When O$_{4}$TiZr (R$\bar{3}$m, No. 166) (at a pressure of 20 GPa) is calculated with PBEsol, the V/N is 9.3 Å^3/atom.
We ran PBEsol on Ga4PAs3 (P3m1) and found that its V/N is 22.0 Å^3/atom.
When Ge$_{4}$Si$_{5}$Sn (R3m, No. 160) (at a pressure of 4 GPa) is calculated with LAK, the V/N is 22.2 Å^3/atom.
We ran PBEsol on Hf$_{2}$N$_{5}$Ti$_{2}$Zr (Imm2, No. 44) and found that its V/N is 10.7 Å^3/atom.
We ran PBEsol on AuNi$_{5}$Zn$_{6}$ (Pmmm, No. 47) (+3% (100) biaxial strain) and found that its V/N is 12.3 Å^3/atom.
When lanthanum monoarsenide (LaAs) (P6$_{3}$/mmc, No. 194) (starting prototype: NiAs) is calculated with PBEsol, the V/N is 29.5 Å^3/atom. Experimentally, LaAs (Fm-3m) has a volume of 28.72 Å³/atom (diffraction).
We ran PET-MAD-S 1.6 (machine-learned potential) on AlInTe$_{2}$ (R$\bar{3}$m, No. 166) (+1.2% uniaxial deformation along [11$\bar{2}$0]) and found that its V/N is 28.7 Å^3/atom.
We ran PBE on Ir$_{6}$ReV (P$\bar{6}$m2, No. 187) (+0.75% (10$\bar{1}$0) biaxial strain) and found that its V/N is 14.4 Å^3/atom.
When AlAs$_{3}$Ga$_{2}$ (Imm2, No. 44) (-2% (001) biaxial strain) is calculated with GFN1-xTB (tight binding), the V/N is 22.8 Å^3/atom.
We ran PBEsol on InPd$_{2}$Sr$_{2}$ (C2/c, No. 15) (+4.5% (100) biaxial strain) and found that its V/N is 26.1 Å^3/atom. When unstrained InPd2Sr2 (C2/c) is measured, the volume is 25.54 Å³/atom (diffraction).
We ran PBEsol on Heusler Co$_{2}$GaMn (Fm$\bar{3}$m, No. 225) (+3% uniaxial deformation along [110]) and found that its V/N is 11.3 Å^3/atom.
We ran CHGNet 0.3.0 (machine-learned potential) on CrMoSi$_{2}$ (P2$_{1}$, No. 4) and found that its V/N is 13.4 Å^3/atom.
When ClCuLuN (P3m1, No. 156) is calculated with PET-OMat-S (machine-learned potential), the V/N is 17.6 Å^3/atom.
We ran MACE-MPA-0 (machine-learned potential) on ZrCoH3 (Cmcm) and found that its V/N is 7.8 Å^3/atom.
We ran PBEsol on Cd4STe3 (Pmm2) (remark: doubtful) and found that its V/N is 31.6 Å^3/atom.
We ran PBE on GePbSi$_{14}$ (P$\bar{4}$2m, No. 111) (+0.8% uniaxial deformation along [001]) and found that its V/N is 21.8 Å^3/atom.
When zinc-blende AlP (F-43m) is calculated with PBEsol, the V/N is 20.5 Å^3/atom.
We ran MACE-MPA-0 (machine-learned potential) on CHfNTi (Pm, No. 6) (+1.6% uniaxial deformation along [001]) and found that its V/N is 11.2 Å^3/atom.
When Na3As-type trirubidium antimonide is calculated with LDA, the V/N is 44.3 Å^3/atom.
We ran revPBE on Cu$_{4}$Se$_{3}$Tl (P4/mmm, No. 123) and found that its V/N is 20.7 Å^3/atom.
When cubic perovskite NdNiO$_{3}$ is calculated with PBE, the V/N is 10.9 Å^3/atom. When NdNiO3 (Pnma) is measured, the volume is 11.04 Å³/atom (diffraction).
We ran r2SCAN+rVV10 on Al$_{3}$As$_{4}$In$_{2}$N (R3m, No. 160) and found that its V/N is 22.1 Å^3/atom.
We ran Tersoff (force field) on R8 germanium (R$\bar{3}$, No. 148) (remark: doubtful: it relaxed to a cell whose proportions differ from the given one's by over 8%) and found that its V/N is 20.7 Å^3/atom. In experiments on Ge (Fd-3m), the volume is 22.63 Å³/atom (298 K, diffraction).
When Cr$_{2}$GeS$_{6}$Si (R3, No. 146) is calculated with rVV10 (remark: not the ground state), the V/N is 19.6 Å^3/atom.